Benchmark for Sr6YSc(BO3)6 (R-3)

Volume
- calculated, r2SCAN: 12.55 Å³/atom
- experiment: 12.62 Å³/atom (diffraction)